First-principles data

Calculations on NiFe3 [P4/mmm] with r2SCAN yield an atomic volume of 12 Å^3/atom.

With r2SCAN+rVV10, we obtain for Sr6Ge5N2 (0 1 2) [Pmmn] an electron work function of 2.7 eV.

Calculations on MgHg2ZnTe4 [I-42m] (temperature: 300) with Boltzmann equation in r2SCAN+rVV10 yield an isotropic average of the lattice thermal conductivity tensor at 300 K (Boltzmann transport, r2SCAN meta-GGA) of 1.05 W/(m·K), a smallest principal value of the lattice thermal conductivity tensor at 300 K from the Boltzmann transport equation with r²SCAN of 0.71 W/(m·K), a κL,max/κL,min at 300 K (r2SCAN, BTE) of 1.71, a mean ratio of phonon line width to phonon frequency at 300 K (DFT-BTE, r2SCAN) of 4.48 % and a Wigner coherence term as a fraction of the total lattice thermal conductivity at 300 K (r2SCAN, Boltzmann transport) of 8.13 %.

Calculations on VGaO4 [Pa-3] with r2SCAN (remark: without LO-TO splitting) yield a top zone-centre optical mode of 1041 cm⁻¹.

In the lab, W2B (I4/mcm) shows a volume of 12.26 Å³/atom (diffraction). Calculations on W2B [I4/mcm] with r2SCAN yield an atomic volume of 12 Å^3/atom.

Calculations on LuAu2ScSe2S2 [Pmc21] with r2SCANh yield an electronic contribution to the dielectric constant of 7.56, a minimum optical phonon frequency at q = 0 of 33 cm⁻¹ and a highest phonon frequency at Γ with the non-analytical term correction of 365 cm⁻¹.

Calculations on Hf4Ni4GaGe2Sb [I-42m] with r2SCAN with the gap of HSE06, with independent particles yield a film extinction coefficient at 365 nm of 2.48 and an index of refraction of the film at 365 nm of 4.25.

With evGW0 from r2SCAN, we obtain for SrBa2O3 [Immm] a lowest direct quasiparticle bandgap at the evGW₀ level of 4.37 eV.

Calculations on Ba4ZrP4O16 [R-3m] with HSE06 yield a calculated Eg^dir of 4.98 eV.

Calculations on Li6SbTe2 [P-3m1] with r2SCAN+D4 yield a ΔHf of -0.9 eV/atom.

Calculations on AgMg3 [Pm-3m] (start: r²SCAN) with G0W0@r2SCAN yield a G0W0 electron lifetime at 2 eV of 8.1 fs, a G0W0 electron inelastic scattering length at 2 eV of 9.5 nm, a G0W0 hole lifetime at 2 eV of 8.1 fs, a hole λ_inel (2 eV, G₀W₀) of 9.0 nm and a G0W0 electron inelastic scattering length at 5 eV of 2.3 nm.

Calculations on Nb8NiPTe8 [P21212] with r2SCAN+rVV10 yield a ΔHf of -0.6 eV/atom.

Calculations on AuGeSiP3 [Cc] with r2SCAN+rVV10 yield a net magnetic moment μ of 0.0 μ_B/atom.

In experiments on VS4 (C2/c), the band gap is 1.0 eV (approximate). Calculations on monoclinic VS4 with HSE06 yield a calculated Eg^dir of 2.75 eV.

With HSE06, we obtain for BiInSe2 [R-3m] (remark: without spin-orbit coupling) a calculated band-gap energy of 0.0 eV.

With r2SCAN, we obtain for K5Na2LiSi8 [Pbca] a density of 1.71 g/cc, an energy above the lowest-energy combination of other phases of 10 meV/atom and an atomisation energy per atom of 2.97 eV/atom.